PBEsol predicts that MnPtNi6 [Pmm2] has a volume of 11.3 Å³ per atom. LDA gives Fe2CoPd2 [I4mm, #107] a DOS near EF (about ±0.2 eV) of 0.878 states/eV per atom, a spin polarization ratio near the Fermi energy of -61.59 % and a largest atomic spin magnetic moment of 2.864 Bohr magnetons. PBE gives tetragonal BaNi2As2 (ε_[001] = +1%, uniaxial) a unit-cell parameter a of 4.144 Å, a length of lattice vector c of 11.97 Å, a volumetric mass density of 6.535 g/cm3, an average distance from each atom to its closest neighbor of 2.586 Å, a min. As–1NN distance of 2.366 Å and a maximum distance from As to its first-shell neighbors of 2.366 Å. In the lab, unstrained BaNi2As2 (I4/mmm) shows a = 4.142 Å. PBEsol predicts that HZO [I41/a, #88] ((001)-plane biaxial strain: +4.5%, cell clamped out of plane) has a softest optical mode frequency at q = 0 (negative if unstable) of -93.83 cm⁻¹, a mean electronic dielectric constant ε∞ of 5.426, a static refractive index n(0) averaged over directions of 2.329 and a signed birefringence (nε − nω) of -0.219. GFN1-xTB (tight binding) gives anatase TiO2 [I41/amd] (started as anatase) a volume of 10.2 Å³ per atom. In experiments on TiO2 (I41/amd), the volume is 11.35 Å³/atom (298 K, diffraction). PET-OMat-S+D3(BJ) (machine-learned potential) gives W2Se3Te [P3m1] (+1% biaxial strain in the (0001) plane) a volume of 21.3 Å³ per atom. PBEsol predicts that GeO2 [Ima2] has a volumetric mass density of 3.017 g/cm3. In the lab, GeO2 (phase not stated) shows a density of 4.228 g/cm³ (given as specific gravity). PBE gives magnesium peroxide [P42/mnm, #136] a volumetric mass density of 2.643 g/cm3, an average distance from each atom to its closest neighbor of 1.995 Å, a unit-cell parameter a of 4.764 Å, a length of lattice vector c of 3.118 Å and a d_min(Mg–any atom) of 1.995 Å. When MgO2 (Pa-3) is measured, the density is 3.3 g/cm³. PET-OMat-S (machine-learned potential) predicts that PdNi [P-3m1, #164] has an elastic stiffness constant C44 of 39.53 GPa, a ν (Hill average) of 0.369, a polycrystalline longitudinal sound velocity of 4.860 km/s, a polycrystalline shear wave velocity of 2.216 km/s and an elastic Debye temperature θD of 314.1 K. PBEsol gives HgCd2SeTe2 [Imm2, #44] (same cell size and shape as HgZn2SeTe2) a calculated lowest direct band-gap energy E_dir of 0.235 eV. rev-vdW-DF2 gives Mg3HgTe4 [R3m, #160] an E_f of -0.67 eV/atom. GW (G₀W₀@PBE) predicts that α-lithium aluminate has a calculated energy gap of 8.93 eV. rev-vdW-DF2 predicts that PbSnCSe [R3m, #160] (same cell size and shape as PbSnCS) has a Fermi-surface average of vF of 3.208 10⁵ m/s. r²SCAN gives Pb2ZrHfO6 [P4/mmm, #123] (remark: doubtful) an electron band mass of 0.29 m0. PET-OMat-S (machine-learned potential) predicts that Cu3S2Se [P3m1] (at 3 GPa) has an elastic stiffness constant C44 of 8.60 GPa, a ν (Hill average) of 0.451, a polycrystalline longitudinal sound velocity of 4.529 km/s, a polycrystalline shear wave velocity of 1.351 km/s and an elastic Debye temperature θD of 175.2 K. SevenNet-0 (machine-learned potential) gives hafnium oxide [C2/m, #12] an E_f of -3.55 eV/atom. In experiments on HfO2 (monoclinic, P21/c), the formation enthalpy is -1144.7 kJ/mol, or -3.9547 eV/atom (298 K). PBE predicts that zinc tin nitride [P-4m2, #115] has an energy relative to the R3m ordering of -96.89 meV per atom. LDA predicts that ScAlN2 [R-3m, #166] (ε_biax = +2% in the (0001) plane) has an εzz (z normal to the (0001) plane) of -0.734 %. PBEsol predicts that Al3P2As [P3m1, #156] (remark: without LO-TO splitting) has a top zone-centre optical mode of 434 cm⁻¹. GFN1-xTB (tight binding) predicts that Ge3Si [P-4m2, #115] (+4.5% [100]/[001] shear strain) has a softest optical mode frequency at q = 0 (negative if unstable) of 69.99 cm⁻¹. PET-OMat-S (machine-learned potential) gives Y6GaAlC2 [P4/mmm, #123] an arithmetic mean of the Voigt and Reuss shear moduli of 64.50 GPa, an E_Hill of 151.3 GPa, an elastic stiffness constant C11 of 173.5 GPa, an elastic stiffness constant C12 of 28.71 GPa, an elastic stiffness constant C13 of 28.58 GPa and an elastic stiffness constant C33 of 174.0 GPa. PBE gives C3Ge3Si4 [Imm2] a calculated energy gap of 0.00 eV. HSE06@PBE predicts that antimony selenide [Pnma, #62] ((100)-plane biaxial strain: +2.25%, cell clamped out of plane) has a calculated lowest direct band-gap energy E_dir of 1.302 eV. As measured, unstrained Sb2Se3 (orthorhombic, Pnma) has a smallest direct gap of 1.17 eV (298 K). PBEsol predicts that Ta2Ru2RhCo3 [C2/m, #12] has a DOS near EF (about ±0.2 eV) of 1.001 states/eV per atom. PBEsol gives CuBiO2 [P4mm, #99] (2 GPa) a volumetric change of -2.982 %. PBE predicts that InGaAl2O6 [R3, #146] has a unit-cell parameter a of 5.052 Å, a length of lattice vector c of 13.73 Å, a volumetric mass density of 5.493 g/cm3, an average distance from each atom to its closest neighbor of 1.929 Å, a min. O–1NN distance of 1.881 Å and a maximum distance from O to its first-shell neighbors of 2.171 Å. r²SCAN predicts that RbK3VO4 [P-1, #2] has a largest atomic spin magnetic moment of 0.910 Bohr magnetons. PBE predicts that beta-lithium aluminide [Fd-3m, #227] (ε_biax = +1.5% in the (001) plane) has a volume of 16.3 Å³ per atom. PBEsol gives Sn3Si3C2 [P3m1, #156] an E_f of 0.22 eV/atom. PBEsol predicts that Mg2HfPbO6 [Amm2, #38] has an electron band mass of 0.41 m0. PBEsol predicts that GaAlP2 [Pmn21, #31] has a polycrystalline shear wave velocity of 3.840 km/s and an elastic Debye temperature θD of 466.1 K. PBE predicts that Sr3MgNb2O9 [P-3m1] has an E_f of -2.92 eV/atom.